First-principles data

| compound | symmetry | functional | result | observed |
|---|---|---|---|---|
| monoclinic LuWO4 | P2/c, #13 | r2SCAN+U | largest spin moment within a sphere 0.40 μB | - |
| orthorhombic Nb2MnB2 | Immm, #71 | r2SCAN | largest spin moment within a sphere 2.50 μB | - |
| AgCrF7 | Pnma | r2SCAN | largest spin moment within a sphere 0.80 μB; best other order less best altermagnet -5.0 meV per magnetic atom | - |
| tetragonal CeRhSi3 | I4mm, #107 | r2SCAN | largest spin moment within a sphere 0.82 μB | ordered moment 0.12 μB (for Ce, in a spin-density wave, by neutron diffraction) |
| FeAsO | P21/c | r2SCAN | largest spin moment within a sphere 2.75 μB; best other order less best altermagnet -44 meV per magnetic atom | - |
| monoclinic Mn3O2(BO3) | P2/m, #10 | r2SCAN+U | largest spin moment within a sphere 4.21 μB | - |
| monoclinic NpHI2 | Cm, #8 | r2SCAN+rVV10 | largest spin moment within a sphere 3.40 μB | - |
| orthorhombic La5CoGe2 | Pnma, #62 | r2SCAN | largest spin moment within a sphere 0.32 μB | - |
| tetragonal V2NiAu | P4/mmm, #123 | r2SCAN | largest spin moment within a sphere 1.33 μB; mean spin splitting in the top 1 eV of filled states 0.045 eV; mean spin splitting in the bottom 1 eV of empty states 0.039 eV | - |
| orthorhombic LaFe2GeN | Cmcm, #63 | r2SCAN | largest spin moment within a sphere 2.57 μB; best other order less best altermagnet -97 meV per magnetic atom | - |
| monoclinic AgNiSe3 | C2/m, #12 | r2SCAN | largest spin moment within a sphere 0.68 μB | - |
| monoclinic Tl4WF7 | C2/m, #12 | r2SCAN+U | largest spin moment within a sphere 1.49 μB | - |
| monoclinic AgV2O6 | C2/c, #15 | r2SCAN | largest spin moment within a sphere 0.41 μB | - |
| triclinic CaZnMn3Si5O15 | P-1, #2 | r2SCAN+U | largest spin moment within a sphere 4.25 μB | - |
| monoclinic Na4FeSbO6 | C2, #5 | r2SCAN+U | largest spin moment within a sphere 4.03 μB | - |
| monoclinic NaFeN | P21/c, #14 | r2SCAN | largest spin moment within a sphere 2.67 μB; best other order less best altermagnet -297 meV per magnetic atom | - |
| CsAg2TcBr8 | P-1 | r2SCAN+rVV10 | largest spin moment within a sphere 2.17 μB | - |
| orthorhombic KPbPdF6 | Imma, #74 | r2SCAN | largest spin moment within a sphere 0.56 μB; best other order less best altermagnet -0.8 meV per magnetic atom | - |
| Ba4GdTc3O12 | C2/m | r2SCAN | largest spin moment within a sphere 6.82 μB | - |
| tetragonal Zr4TiZn3 | P4/mmm, #123 | r2SCAN | largest spin moment within a sphere 1.37 μB | - |
| Y2V3Ge4 | P21/c | r2SCAN | largest spin moment within a sphere 1.76 μB; best other order less best altermagnet -53 meV per magnetic atom | - |
| orthorhombic TaFeSi | Pnma, #62 | r2SCAN | largest spin moment within a sphere 2.17 μB; mean spin splitting in the top 1 eV of filled states 0.081 eV; mean spin splitting in the bottom 1 eV of empty states 0.052 eV; best other order less best altermagnet 31 meV per magnetic atom | - |
| monoclinic Ni2Rh2Ir5 | C2/m, #12 | r2SCAN | largest spin moment within a sphere 0.63 μB | - |
| Na2MgNiF6 | P21/c | r2SCAN+U | largest spin moment within a sphere 1.76 μB; mean spin splitting in the top 1 eV of filled states 0.005 eV; mean spin splitting in the bottom 1 eV of empty states 0.001 eV; best other order less best altermagnet 0.0 meV per magnetic atom | - |
| orthorhombic ZnRhF7 | Imma, #74 | r2SCAN | largest spin moment within a sphere 0.96 μB; best other order less best altermagnet -0.4 meV per magnetic atom | - |
| monoclinic FeH2I5 | P21/m, #11 | r2SCAN+U+rVV10 | largest spin moment within a sphere 3.78 μB | - |
| V2Rh3Cu | P2/m | r2SCAN | largest spin moment within a sphere 0.89 μB | - |
| tetragonal NiCoFeF6 | P42nm, #102 | r2SCAN+U | largest spin moment within a sphere 3.47 μB; mean spin splitting in the top 1 eV of filled states 0.010 eV; mean spin splitting in the bottom 1 eV of empty states 0.024 eV; best other order less best altermagnet 3.4 meV per magnetic atom | - |
| orthorhombic NbVRhPt | Pmmm, #47 | r2SCAN | largest spin moment within a sphere 1.31 μB | - |
| cubic Eu3Ni4Ga4 | I-43m, #217 | r2SCAN | largest spin moment within a sphere 6.77 μB | - |
| orthorhombic Sc3Se | Cmcm, #63 | r2SCAN | largest spin moment within a sphere 0.22 μB | - |
| rhombohedral Tl3Sc3US8 | R-3m, #166 | r2SCAN+rVV10 | largest spin moment within a sphere 1.86 μB | - |